DFT results

| formula | space group | system | functional | average volume per atom [A^3/atom] | measured |
|---|---|---|---|---|---|
| hexagonal tungsten carbide | P-6m2, hexagonal | - | CHGNet 0.3.0 (machine-learned potential) | 10.6 | volume = 10.38 Å³/atom (300 K, diffraction) |
| c-boron arsenide | - | (110) biaxial strain, ε = -1.2% | DFT-r2SCAN | 13.4 | unstrained BAs (F-43m): volume = 13.63 Å³/atom (diffraction) |